Calculated properties

At the r2SCAN level, GaSc₃O₆ (#146) (+1% biaxial strain in the (0001) plane, other dimensions held) shows a ⟨dNN⟩ of 2.031 Å, a minimum distance from Ga to its nearest neighbors of 1.976 Å and a maximum first-shell bond length around gallium of 2.114 Å.
At the PBEsol level, ordered Cd₀.₅Zn₀.₅S (#160) shows a computed E_gap of 1.25 eV.
At the PBE level, HfVCN (#160) shows a density of states within about 0.2 eV of the Fermi energy of 0.462 states/eV per atom and a mean carrier speed at the Fermi energy of 3.919 10⁵ m/s.
At the SCAN level, MgZnAl4O8 (F-43m) (at 20 GPa) shows a reciprocal of the direction-averaged inverse hole effective mass of 1.154 m0.
At the MACE-MPA-0 (machine-learned potential) level, RuCo₂NiSi₈ (#47) shows an enthalpy of formation of -0.42 eV per atom.
According to LDA, WTaC₂ (#166) has a theoretical density of 15.41 g cm⁻³, a ⟨dNN⟩ of 2.183 Å, a length of lattice vector a of 3.097 Å, a unit-cell parameter c of 15.14 Å and an average distance from the Ta site to its 6 nearest neighbors of 2.199 Å.
According to PBEsol, NaCl-type LuN (-0.8% biaxial strain in the (001) plane) has a wavenumber of the lowest-lying optical phonon at the Brillouin zone centre (negative if imaginary) of 187.5 cm^-1.
At the r2SCAN level, Pb₄CI₄ (#139) (on the lattice of Ca4CI4) shows a ⟨dNN⟩ of 2.949 Å and a mean first-shell distance at the Pb site of 2.667 Å.
According to CHGNet 0.3.0 (machine-learned potential), Pd₈In₃Sn (#187) (at 8 GPa) has a V/N of 16.2 Å3/atom.
At the B3PW91 level, SnPbSSe (#6) (-2.25% uniaxial strain along [010], other dimensions held) (remark: doubtful: the k-points may have missed a band edge, or a crossing of bands) shows a computed E_gap of 1.39 eV.
As measured, CaRuO3 (Pnma) has a volume of 11.29 Å³/atom (diffraction). According to LDA, cubic CaRuO₃ (remark: doubtful) has a V/N of 11.2 Å3/atom.
According to PBEsol, BAlP₂ (#156) (remark: doubtful: the gap is so narrow that the bands may be inverted) has a CBM effective mass of 0.28 m0.
Experimentally, unstrained TiO2 (P42/mnm) has a volume of 10.39 Å³/atom (300 K, diffraction). According to PBEsol, TiO₂ (#62) (-1.5% biaxial strain in the (001) plane) has a V/N of 16.4 Å3/atom.
According to PBE, InAl₂ (#139) (at 4 GPa) has a density of states within about 0.2 eV of the Fermi energy of 0.423 states/eV per atom.
According to MS2, V4GeSn3 (P2/m) (remark: doubtful: it includes the strain energy of another functional's geometry) has an enthalpy of formation of 0.22 eV per atom.
According to PBEsol, BaSnHf₂O₆ (#123) (remark: without LO-TO splitting) has a maximum zone-center phonon frequency (no LO-TO splitting) of 805 cm^-1.
At the PBE level, HfSnSSe₃ (#156) (+3% biaxial strain in the (0001) plane) shows a computed E_gap of 0.48 eV.
According to PBE, La3Fe13B2 (P6/mmm) has a total magnetic moment per atom of 1.45 Bohr magnetons per atom.
At the r2SCAN+rVV10 level, CaZnGeBi₂ (#187) shows a theoretical density of 6.565 g cm⁻³, a ⟨dNN⟩ of 2.803 Å, a length of lattice vector a of 4.428 Å, a unit-cell parameter c of 17.76 Å and an average distance from the Bi site to its 3 nearest neighbors of 2.778 Å.
At the WC level, GdLaO3 (P3m1) shows a total magnetic moment per atom of 1.40 Bohr magnetons per atom.
In the lab, NbN (Fm-3m) shows a volume of 10.57 Å³/atom (diffraction). According to PBE, zincblende NbN (#216) has a V/N of 13.4 Å3/atom.
According to SevenNet-l3i5 (machine-learned potential), Cd4HfSnO8 (P2/m) (at 2.5 GPa) has a V/N of 13.1 Å3/atom.
At the PBEsol level, MnCo7 (P4/mmm) (+4.5% uniaxial strain along [100], other dimensions held) shows a computed E_gap of 0.00 eV.
At the PBEsol level, FeNi₂ (#139) shows an enthalpy of formation of -0.04 eV per atom.